First-principles data

When Al3PO7 (R3m) is calculated with r2SCAN, the hole mass (harmonic mean over directions) is 2.730 m_e, the shear modulus (Hill average) is 97.38 GPa, the Young's modulus (Hill average) is 249.6 GPa, the elastic constant C11 is 313.6 GPa and the elastic constant C12 is 120.6 GPa.
We ran HSE06 on W2CoNi2Si4 (P3m1) and found that its calculated band gap is 0.00 eV.
We ran PBEsol on CoAg (R-3m) (external pressure of 2 GPa) and found that its change in volume is -1.239 %.
When MnSn2TaO8 (Cmm2) is calculated with MACE-MPA-0 (machine-learned potential), the energy relative to the Cmmm order is -4.172 meV/atom.
When BaSb3 (P2_1/c) is calculated with LDA (remark: doubtful: the gap is so narrow that the bands may be inverted), the electron effective mass is 0.27 electron masses.
We ran LDA on Mo2Pt3 (P3m1) (external pressure of 12 GPa) and found that its density of states within about 0.2 eV of the Fermi level is 0.823 states/eV per atom.
We ran rev-vdW-DF2 on ZrTe2 (P63mc) and found that its density of states within about 0.2 eV of the Fermi level is 0.351 states/eV per atom, its shear modulus (Hill average) is 16.17 GPa, its Young's modulus (Hill average) is 40.40 GPa, its elastic constant C11 is 66.02 GPa, its elastic constant C12 is 14.91 GPa and its elastic constant C13 is 11.98 GPa.
When TiRh4Zn2Ge (P4/mmm) is calculated with MGGAC, the density of states within about 0.2 eV of the Fermi level is 0.289 states/eV per atom.
When Mo4AlRuN2 (P-6m2) (-1.5% uniaxial strain along [11-20]) is calculated with PBEsol, the density of states within about 0.2 eV of the Fermi level is 0.620 states/eV per atom, the energy relative to the unstrained cell is 2.015 meV/atom and the uniaxial stress, positive in tension is -3.878 GPa.
We ran r2SCAN+D3(BJ)-ATM on C18H16N2O4 (P-1) (at 3 GPa) and found that its volume is 8.1 Å³ per atom. Measurements on C18H16N2O4 (P-1) at ambient pressure find a volume of 9.92 Å³/atom (293 K, diffraction).
We ran r2SCAN on Mo4Ru3Ni3 (P3m1) and found that its volume is 13.7 Å³ per atom.
When TaGe (F-43m) is calculated with r2SCAN, the density of states within about 0.2 eV of the Fermi level is 0.693 states/eV per atom and the mean Fermi velocity is 4.332 10⁵ m/s.